ScAlN2 (R-3m) by GGA-PBE (remark: without LO-TO splitting) -> highest zone-center phonon frequency 668 cm⁻¹
rhombohedral SnNb2O6 (R3, no. 146) by MACE-MPA-0 (machine-learned potential) (remark: without LO-TO splitting) -> highest zone-center phonon frequency 889 cm⁻¹
tetragonal P2TaOsO8 (I-4, no. 82) by SevenNet-0 (machine-learned potential) (remark: without LO-TO splitting) -> highest zone-center phonon frequency 862 cm⁻¹
hexagonal TiReSi (P-62m, no. 189), +3% strain along the [0001] axis, no transverse cell relaxation by GGA-PBE (remark: without LO-TO splitting) -> highest zone-center phonon frequency 453 cm⁻¹
InAl3N4 (P3m1), at 10 GPa by GGA-PBEsol (remark: without LO-TO splitting) -> highest zone-center phonon frequency 854 cm⁻¹
HfZrTi2S8 (Pmm2) by MACE-MPA-0+D3(BJ) (machine-learned potential) (remark: without LO-TO splitting) -> highest zone-center phonon frequency 368 cm⁻¹
orthorhombic RuB2 (Pmmn, no. 59), +2% [001] uniaxial strain by MACE-MPA-0 (machine-learned potential) (remark: without LO-TO splitting) -> highest zone-center phonon frequency 709 cm⁻¹
monoclinic W2NbGeSi5 (Cm, no. 8) by MACE-MPA-0 (machine-learned potential) (remark: without LO-TO splitting) -> highest zone-center phonon frequency 376 cm⁻¹
LaAuAl3 (I4mm), at 1.5 GPa by GGA-PBEsol (remark: without LO-TO splitting) -> highest zone-center phonon frequency 358 cm⁻¹
tetragonal ordered AlAs0.5Sb0.5 (P4/mmm, no. 123), P = 2 GPa by r2SCAN meta-GGA (remark: without LO-TO splitting) -> highest zone-center phonon frequency 292 cm⁻¹
La2LuAlO6 (Cm) by SevenNet-l3i5 (machine-learned potential) (remark: without LO-TO splitting) -> highest zone-center phonon frequency 593 cm⁻¹
trigonal Ge3SSe2 (P-3m1, no. 164) by PET-MAD-S 1.6 (machine-learned potential) (remark: without LO-TO splitting) -> highest zone-center phonon frequency 211 cm⁻¹
rhombohedral Ga3Al2N3Bi2 (R3m, no. 160) by MACE-MPA-0 (machine-learned potential) (remark: without LO-TO splitting) -> highest zone-center phonon frequency 523 cm⁻¹
hexagonal MoSeTe (P-6m2, no. 187), biaxially strained by -1% in the (0001) plane by DFT-LDA (remark: without LO-TO splitting) -> highest zone-center phonon frequency 340 cm⁻¹
monoclinic Mg5Zn2O7 (C2/m, no. 12), +4.5% strain along the [010] axis, no transverse cell relaxation by r2SCAN meta-GGA (remark: without LO-TO splitting) -> highest zone-center phonon frequency 583 cm⁻¹
α-Ga, (100) plane strained biaxially by +1%, remaining dimensions unchanged by GGA-PBEsol (remark: doubtful: the k-mesh, or the interpolation on it, may be too coarse; without LO-TO splitting) -> highest zone-center phonon frequency 232 cm⁻¹ [observed: unstrained Ga (Cmce): highest zone-centre phonon 246 cm⁻¹ (Raman scattering)]
zinc-blende ZnSe (F-43m, no. 216) by GGA-PBEsol (remark: without LO-TO splitting) -> highest zone-center phonon frequency 209 cm⁻¹ [observed: highest zone-centre phonon 205 cm⁻¹ (zinc blende, powder, 300 K, Raman scattering)]
monoclinic CuZn3O4 (Cm, no. 8) by MACE-MPA-0 (machine-learned potential) (remark: without LO-TO splitting) -> highest zone-center phonon frequency 497 cm⁻¹
trigonal Cd2Zn2S3Se (P3m1, no. 156) by Stillinger-Weber (force field) (remark: without LO-TO splitting) -> highest zone-center phonon frequency 430 cm⁻¹
hexagonal HfC (P6_3mc, no. 186) by PET-OMat-S (machine-learned potential) (remark: without LO-TO splitting) -> highest zone-center phonon frequency 633 cm⁻¹
rhombohedral PtCoCu2 (R3m, no. 160) by EAM (force field) (remark: without LO-TO splitting) -> highest zone-center phonon frequency 273 cm⁻¹
trigonal HfZr2CN2 (P3m1, no. 156) by MACE-MPA-0 (machine-learned potential) (remark: without LO-TO splitting) -> highest zone-center phonon frequency 517 cm⁻¹
Cd2ZnTe3 (Imm2) by bond-order (force field) (remark: without LO-TO splitting) -> highest zone-center phonon frequency 233 cm⁻¹
Cd3HgSe2Te2 (Pmm2) by PBE+D3 (remark: without LO-TO splitting) -> highest zone-center phonon frequency 185 cm⁻¹